- SnSi7Ge8 (space group P-4m2), +4.5% shear strain between [001] and [100]: PBEsol average nearest-neighbour interatomic distance 2.404 Å, shortest Si–X distance (X in the first shell) 2.384 Å, maximum distance from Si to its first-shell neighbors 2.444 Å
- Li₃FeP₂O₈ (space group P2₁/m, no. 11): PBE+U net magnetization 0.0 μB/atom
- NbWMoS₆ (space group Cm, no. 8), +3% (010) biaxial strain: PBE+D3(BJ) density of states within about 0.2 eV of the Fermi energy 0.337 states/eV per atom, elastic strain energy 12.46 meV atom⁻¹, half-trace of the in-plane stress tensor (compression negative) 3.800 GPa
- Pb₂ZrSnO₆ (space group I4mm, no. 107): LDA directionally averaged hole effective mass (harmonic mean) 0.642 mₑ
- ZnGePAs (space group R3m): PBEsol theoretical band gap 0.0 eV
- PtNiSi (space group P63/mmc), at 10 GPa: PBEsol density of states at the Fermi energy 0.516 states/eV per atom
- CdSn₃Mg₂O₆ (space group P4mm, no. 99): PBE+D3(BJ) enthalpy of formation -1.5 eV atom⁻¹
- CaH₂GeO₄ (space group I4̄2d, no. 122), at p = 6 GPa: PBEsol theoretical band gap 4.5 eV
- Mo₆Co₇ mu phase, -0.8% (0001) biaxial strain: SevenNet-l3i5 (machine-learned potential) cell volume per atom 13 A^3/atom [expt.: unstrained Mo6Co7 (R-3m): volume 12.90 Å³/atom (diffraction)]
- MnFeBr₄, two-dimensional structure, uniaxial strain ε_yy = +4%, y in-plane and ⊥ shortest lattice vector: r2SCAN net magnetization 1.5 μB/atom
- ordered Mg₀.₅Zn₀.₅Te (space group P3m1, no. 156), +3% (112̄0) biaxial strain: revPBE elastic strain energy 12.03 meV atom⁻¹, half-trace of the in-plane stress tensor (compression negative) 1.903 GPa
- CoNi₃Ge₂Si₂ (space group P4mm, no. 99): SCAN density of states within about 0.2 eV of the Fermi energy 0.194 states/eV per atom
- AgAl₃ (space group Cmmm, no. 65): PET-OMat-S (machine-learned potential) enthalpy of formation 0.0 eV atom⁻¹
- ordered Ta₀.₅Nb₀.₅Al₃ (space group P4/mmm, no. 123), -1% (001) biaxial strain: PBEsol lattice strain perpendicular to the (001) planes 0.376 %
- AlBP₂ (space group C2/m, no. 12): LDA (remark: doubtful) density of states within about 0.2 eV of the Fermi energy 0.051 states/eV per atom
- CsAgO (space group I4/mmm, no. 139), initial space group I4/mmm: PBE cell volume per atom 28 A^3/atom [expt.: volume 26.96 Å³/atom (diffraction)]
- Al3P2As (space group C222), +2.4% biaxial strain in the (001) plane, other dimensions held: PBEsol elastic strain energy 13.10 meV atom⁻¹, half-trace of the in-plane stress tensor (compression negative) 3.983 GPa
- manganese metagermanate ilmenite: r2SCAN theoretical direct band gap 2.099 eV
- ordered Ge₀.₃₇₅Si₀.₆₂₅ (space group Cmm2, no. 35), at p = 6 GPa: CHGNet 0.3.0 (machine-learned potential) cell volume per atom 20 A^3/atom
- cuprite cuprous oxide, shear strain of +3% between the [001] and [110] directions: LDA theoretical band gap 0.4 eV [expt.: unstrained Cu2O (cuprite, Pn-3m): band gap 2.06 eV]
- ordered HfS₀.₄Se₁.₆ (space group P3̄m1, no. 164), P3̄m1 atomic arrangement with 10% mixed pairs: WC theoretical direct band gap 1.079 eV
- BaSr2Ti3O9 (space group P4/mmm): PBEsol unit-cell edge length a 3.922 Å, lattice constant c 11.76 Å, mass density 5.508 g cm⁻³, average nearest-neighbour interatomic distance 2.114 Å
- PdNi₃Si₈ (space group Cmmm, no. 65): PBE theoretical band gap 0.0 eV
- MgMnO₂ (space group R3̄m, no. 166): PET-OMat-S (machine-learned potential) (remark: not the ground state) lowest ω_opt(Γ) (< 0 if imaginary) 180.1 1/cm
- Hf2Si2PCl (space group P4mm): PBE unit-cell edge length a 3.573 Å, lattice constant c 8.088 Å, mass density 7.712 g cm⁻³, average nearest-neighbour interatomic distance 2.638 Å
- Hf₂PtS₅Se, two-dimensional structure: BLYP (remark: doubtful) CBM depth below vacuum 4.6 eV
- calcium cyanamide (space group R3̄m, no. 166), -1% (0001) biaxial strain: PBEsol effective mass of electrons 0.60 mₑ
- SiGe (space group Pmma), -1.6% uniaxial strain along [001]: PBEsol cell volume per atom 21 A^3/atom
- GeSi₄C₄Sn (space group P3m1, no. 156): r2SCAN+rVV10 (remark: doubtful) density of states within about 0.2 eV of the Fermi energy 0.158 states/eV per atom
- MnFeCo₂Ni₄ (space group Pmm2, no. 25), +1% (010) biaxial strain: rSCAN density of states within about 0.2 eV of the Fermi energy 0.674 states/eV per atom, degree of spin polarisation around E_F -56.86 %, maximum atom-resolved spin moment 3.620 μ_B
- Ba₂SrPbO (space group P4/mmm, no. 123), +2.4% (001) biaxial strain: PET-MAD-S 1.6 (machine-learned potential) lowest ω_opt(Γ) (< 0 if imaginary) 45.32 1/cm
- La₃Ni₂ (space group R3̄, no. 148): r2SCAN density of states within about 0.4 eV of the Fermi energy 0.999 states/eV per atom